DFT results

stannic oxide (SnO2) in Fd-3m, #227 by MACE-MPA-0+D3(BJ) (machine-learned potential) => energy of formation -1.3 eV per atom [experiment: SnO2 (tetragonal, P42/mnm): formation enthalpy -580.7 kJ/mol (298 K)]
NaLiV2O6 in C2/c, #15 by PBEsol => lattice constant a 10.01 Å, lattice constant b 10.04 Å, lattice constant c 5.777 Å, density 2.809 g/cm³, mean distance to the nearest neighbour 1.781 Å, β of the conventional cell 111.9 ° [experiment: a = 10.187, b = 9.074, c = 5.84 Å (on the paper's own axes)]
Cd4AlVO8 in P2/m, #10 by PBE => mean distance from the Cd site to its first shell of neighbours 2.331 Å
CaCu5-type YCu5 in P6/mmm, #191 by PBEsol => density of states at the Fermi level 0.553 states/eV per atom
2H-silicon carbide in P63mc, #186 by LDA => theoretical band gap 2.2 eV [experiment: band gap 3.3 eV (2H, 298 K, indirect, approximate)]
Sr2HfTiO6 in P4/mmm, #123, -1% uniaxial strain along [100] by SevenNet-0 (machine-learned potential) => energy relative to the unstrained cell 1.002 meV/atom, uniaxial stress, positive in tension -2.424 GPa
BaPd2SbBi in Pmm2, #25 by PBE => lattice constant a 4.869 Å, lattice constant b 4.878 Å, lattice constant c 10.97 Å, density 8.681 g/cm³, mean distance to the nearest neighbour 2.927 Å, shortest distance from Pd to its first shell of neighbours 2.714 Å
layered hexagonal aluminum nitride by PBEsol => lowest optical phonon at the zone centre (negative if imaginary) 271.8 cm⁻¹, mean electronic relative permittivity 4.666, long-wavelength refractive index (mean over directions) 2.160, birefringence (extraordinary less ordinary index) 0.101 [experiment: AlN (P63mc): electronic permittivity 4.6; AlN (wurtzite, P63mc): refractive index 2.25 (at 400 nm)]